DFT results

PBEsol+SOC gives tetragonal MnFe2Ni (space group I4/mmm) (under biaxial strain of +2% in the (001) plane) (remark: doubtful) a density of states within about 0.2 eV of the Fermi energy of 1.046 states/eV per atom, a highest spin magnetic moment among all atomic sites of 2.306 μB and a highest atom-resolved orbital moment mL in absolute value of 0.051 μB.
SevenNet-l3i5 (machine-learned potential) gives monoclinic RbAgAsCl6 (space group C2) (using the KAgAsCl6 cell parameters) a wavenumber of the lowest-lying optical phonon at the Brillouin zone centre (negative if imaginary) of 10.56 cm^-1.
r2SCAN gives orthorhombic Sr3Ga2SnSi (space group Imm2) (applied [001]–[100] shear of +0.75%) a density of states within about 0.2 eV of the Fermi energy of 0.277 states/eV per atom, an energy relative to the unstrained structure of 0.159 meV per atom and a shearing stress of 0.233 GPa.
PBEsol gives W2Cr3Fe (space group Amm2) a bulk modulus of 276 GPa.
HSEsol gives rhombohedral Cd5SSe3Te (space group R3m) a computed Eg^dir of 0.746 eV.
PBEsol gives orthorhombic CaSO4 (space group Pmn21) a volume per atom of 12.8 Å³/atom. In experiments on CaSO4 (Cmcm), the volume is 12.63 Å³/atom (diffraction).
r2SCAN gives Si5C3 (space group I-42m) a volume per atom of 12.4 Å³/atom.
r2SCAN gives KTlSe2 (space group I4/mcm) a heat of formation of -0.81 eV/atom.
SevenNet-0 (machine-learned potential) predicts that YSi2 (space group P6/mmm) (+2.4% shear strain between [0001] and [1-100]) (remark: without LO-TO splitting) has a highest optical phonon frequency at Γ of 315 cm^-1.
PET-OMat-S (machine-learned potential) gives orthorhombic Mo2PtNi (space group Pmm2) (remark: without LO-TO splitting) a highest optical phonon frequency at Γ of 221 cm^-1.
DD-RSH-CAM gives rhombohedral K2InBiCl6 (space group R3) a computed Eg^dir of 4.072 eV.
r2SCAN gives orthorhombic CaCu2O3 (space group Pmmn) a density of states within about 0.4 eV of the Fermi energy of 0.278 states/eV per atom.